{"formula": "lanthanum scandium titanium oxide La2ScTiO6", "sg": "Pm", "xc": "PET-OMat-S (machine-learned potential)", "bulk modulus [GPa]": 91}
{"formula": "L12 TaIr3", "sg": "Pm-3m", "xc": "r²SCAN", "bulk modulus [GPa]": 351}
{"formula": "intermetallic Na4AgTl3", "sg": "P-4m2", "xc": "PET-OMAD-S (machine-learned potential)", "bulk modulus [GPa]": 25}
{"formula": "rubidium lithium strontium selenide RbLi2SrSe4", "sg": "I4mm", "xc": "PET-OMat-S (machine-learned potential)", "bulk modulus [GPa]": 32}
{"formula": "rock-salt zirconium(IV) carbide", "sg": "Fm-3m", "xc": "LDA", "remark": "doubtful", "bulk modulus [GPa]": 247, "lab value": "bulk modulus 226 GPa (initial value from lattice parameter compression, shock-based marker pressure scale, high-pressure X-ray diffraction)"}
{"formula": "rock-salt indium mononitride", "xc": "PBEsol", "bulk modulus [GPa]": 182, "lab value": "bulk modulus 170 GPa (rocksalt)"}
{"formula": "Cs2S (dicesium sulfide)", "sg": "P63/mmc", "xc": "PET-MAD-S 1.6 (machine-learned potential)", "bulk modulus [GPa]": 19, "lab value": "Cs2S (Pnma): bulk modulus 6.7 GPa"}
{"formula": "B4PN3", "sg": "P-43m", "xc": "PET-OMAD-S (machine-learned potential)", "bulk modulus [GPa]": 280}
{"formula": "K2ReBr6 (dipotassium hexabromorhenate)", "sg": "Fm-3m", "case": "with the lattice vectors of K2ReCl6", "xc": "PBE", "bulk modulus [GPa]": 31}
{"formula": "ordered Sc0.25Ga0.25Al0.5N", "sg": "Cm", "xc": "PBEsol", "bulk modulus [GPa]": 179}
{"formula": "antifluorite dimagnesium silicide", "xc": "PBE", "bulk modulus [GPa]": 55, "lab value": "bulk modulus 55 GPa"}
{"formula": "intermetallic Co2AgAl", "sg": "P-6m2", "xc": "SevenNet-0 (machine-learned potential)", "bulk modulus [GPa]": 117}
{"formula": "rock-salt VC", "sg": "Fm-3m", "xc": "PBE", "bulk modulus [GPa]": 307}
{"formula": "B1 scandium(III) nitride", "xc": "PET-OMAD-S (machine-learned potential)", "bulk modulus [GPa]": 194, "lab value": "bulk modulus 221 GPa (powder, synchrotron XRD in a diamond anvil cell to 53.9 GPa)"}
{"formula": "ordered Mg0.25Cd0.75", "sg": "P-6m2", "xc": "RPBE", "bulk modulus [GPa]": 38, "lab value": "Mg0.25Cd0.75 (P63/mmc): bulk modulus 40.1 GPa (Voigt average from measured stiffnesses)"}
{"formula": "GaSb (gallium(III) antimonide)", "sg": "Immm", "xc": "PBE", "bulk modulus [GPa]": 52, "lab value": "GaSb (zincblende, F-43m): bulk modulus 57 GPa"}
{"formula": "Ge3N2O3", "sg": "Cmc21", "xc": "MACE-MPA-0 (machine-learned potential)", "bulk modulus [GPa]": 145}
{"formula": "niobium tungsten silicide NbWSi4", "sg": "C2/m", "xc": "PET-OMat-S (machine-learned potential)", "bulk modulus [GPa]": 190}
{"formula": "copper scandium aluminum oxide Cu2ScAlO4", "sg": "P-1", "case": "with the lattice vectors of Cu2InAlO4", "xc": "SevenNet-0+D3(BJ) (machine-learned potential)", "bulk modulus [GPa]": 125}
{"formula": "scandium lutetium aluminum oxide Sc2LuAlO6", "sg": "P-6m2", "xc": "PBEsol", "bulk modulus [GPa]": 175}
{"formula": "In2PCl", "sg": "R3m", "xc": "PET-OMAD-S+D3(BJ) (machine-learned potential)", "bulk modulus [GPa]": 26}
{"formula": "intermetallic PtAu7", "sg": "Fm-3m", "xc": "LDA", "bulk modulus [GPa]": 200}
{"formula": "antifluorite dimagnesium germanide", "xc": "PBE+D3", "bulk modulus [GPa]": 53, "lab value": "bulk modulus 54.6 GPa (Voigt average from measured stiffnesses)"}
{"formula": "manganese iron antimonide MnFeSb", "sg": "P4/nmm", "xc": "PET-OMat-S (machine-learned potential)", "bulk modulus [GPa]": 86}